[PBE+D3] orthorhombic SiSe2 (Ibam): mean atomic volume = 27.9 Å^3/atom; vs experiment: volume = 28.28 Å³/atom (diffraction)
[DFT (LDA)] monoclinic Zr2O2STe (100) (P2_1), 11.6 Å film: ionization energy = 5.51 eV
[DFT-PBE] trigonal Ge2SiC (P3m1): density of states N(E) averaged over approximately E_F ± 0.4 eV = 0.153 states/eV per atom
[DFT-r2SCAN] Sr3As2O8 (R-3m), Sn substituting for As, 1 in 4: cell spin magnetic moment = 1 μ_B, largest local spin magnetic moment μ_spin = 0.305 μ_B
[DFT-PBE] tetragonal VMnP (P4/nmm): formation energy = -0.71 eV per atom
[r2SCAN+D3(BJ)-ATM] monoclinic AlTaO4 (001) (C2/m), 12.3 Å film: theoretical band gap = 4.41 eV
[DFT-PBE] CuPt-ordered InGaSb2 (11-20), 4.5 Å film: surface energy σ = 0.30 J m⁻²
[DFT-PBE] rhombohedral SnSi3Ge4 (R3m), neutral Sn vacancy (VSn), 32-atom cell (remark: doubtful): density of states N(E) averaged over approximately E_F ± 0.4 eV = 0.205 states/eV per atom
[r2SCAN+D4] trigonal MgCdZnTe3 (P3m1), neutral Cd-on-Te antisite defect (CdTe) (next to 3 Mg and 1 Zn), 24-atom cell, from the pure elements: energy of formation = 4.52 eV
[HSE06@PBE] trigonal MgZnSe2 (11-20) (P3m1), 4.1 Å film: ionization energy = 6.92 eV
[r2SCAN+D3(BJ)] orthorhombic Bi2Se3 (Pnma): theoretical band gap = 1.30 eV; vs experiment: Bi2Se3 (tetradymite, R-3m): band gap = 0.27 eV (298 K)
[AM05] sulvanite-type Cu3TaS4 (P-43m): theoretical largest energy gap near the Fermi level = 1.972 eV, theoretical HOMO-LUMO gap = 1.972 eV; vs experiment: band gap = 2.75 eV (powder, optical measurement)
[DFT (LDA)] PbCdTe2 (R-3m), (11-20) surface, 9.0 Å film: E_vac − E_CBM = 4.53 eV
[DFT-r2SCAN] monoclinic Sn2SiGe7 (Cm), neutral Ge vacancy (VGe) (site 7 of 7), 30-atom cell, from the pure elements: energy of formation = 3.04 eV
[PET-OMAD-S (machine-learned potential)] trigonal CdHgS2 (P3m1), As dopant on a S site (AsS) (next to 1 Cd and 3 Hg), 1 in 18: energy of substitution = 1.40 eV
[PBE+D3(BJ)] Ge3Si3N8 (R3), O substituting for N (next to 3 Si), 1 in 16 (remark: doubtful: it includes the strain energy of another functional's geometry): energy of substitution = 0.56 eV
[DFT-r2SCAN] monoclinic TaNbAl6 (010) (C2/m), 5.8 Å film: WF = 4.44 eV
[MACE-MPA-0 (machine-learned potential)] rhombohedral GaAl4P5 (R3m): formation energy = -0.59 eV per atom
[PET-MAD-S 1.6 (machine-learned potential)] rhombohedral Mg2HgZnTe4 (11-20) (R3m), 4.6 Å film: surface energy σ = 0.26 J m⁻²
[DFT-PBEsol] tetragonal BeZn3O4 (I-42m), neutral Zn vacancy (VZn) (site 1 of 2), 32-atom cell: theoretical largest energy gap near the Fermi level = 1.312 eV, theoretical HOMO-LUMO gap = 0.208 eV
[SevenNet-l3i5 (machine-learned potential)] trigonal TaSiC2 (P3m1): min. optical phonon freq. at Γ (imag. as negative) = 147.2 cm⁻¹
[DFT-PBE] cubic MoWCo4 (F-43m), neutral Co-on-Mo antisite defect (CoMo), 24-atom cell: density of states N(E) averaged over approximately E_F ± 0.4 eV = 1.494 states/eV per atom, DOS spin polarization near E_F = -20.57 %, cell spin magnetic moment = 10.07 μ_B, largest local spin magnetic moment μ_spin = 1.249 μ_B
[DFT-PBE] orthorhombic WReB (110) (Fmmm), 8.1 Å film: surface energy σ = 3.16 J m⁻²
[SevenNet-l3i5 (machine-learned potential)] orthorhombic HfSnWGeO8 (Imm2): mean atomic volume = 11.9 Å^3/atom